Simulation summary

[DFT-PBEsol] Rb₂PdF₃I (Amm2, #38): volume = 23.0 Å³ per atom
[DFT-r2SCAN] Zn₂SnSe₄ (I4̄, #82): energy of formation = -0.64 eV per atom
[PBEsol+DMFT] Gd₃FeIn (Pm3̄m, #221) (remark: 4f levels left out): calculated band gap = 0.00 eV
[r²SCAN+D3(BJ)] montroydite (mercury oxide) (Pnma, #62), -0.75% uniaxial strain along [100]: lattice constant a = 6.637 Å, lattice constant b = 5.504 Å, lattice constant c = 3.551 Å, density = 11.09 g/cm³, mean distance to the nearest neighbour = 2.056 Å, shortest distance from O to its first shell of neighbours = 2.056 Å [observed: HgO (Pnma): a = 6.612, b = 5.52, c = 3.521 Å (on the paper's own axes); unstrained HgO (montroydite, orthorhombic, Pnma): density = 11.14 g/cm³]
[DFT-r2SCAN] Ca₃LaPd₄ (P4/mmm, #123): elastic constant C33 = 88.40 GPa, elastic constant C44 = 19.98 GPa, Poisson's ratio (Hill average) = 0.324, longitudinal speed of sound in a polycrystal = 3.836 km/s, transverse speed of sound in a polycrystal = 1.956 km/s, elastic Debye temperature = 231.6 K
[DFT-HSE06] Ta₄AlW₅ (P4/mmm, #123), -1.2% biaxial strain in the (100) plane: calculated band gap = 0.00 eV
[evGW0@PBEsol] AsS2 (C2/m), +2% uniaxial strain along [010]: calculated smallest direct gap = 2.076 eV
[DFT (LDA)] NbCo₂Ag (Fm3̄m, #225): energy of formation = 0.05 eV per atom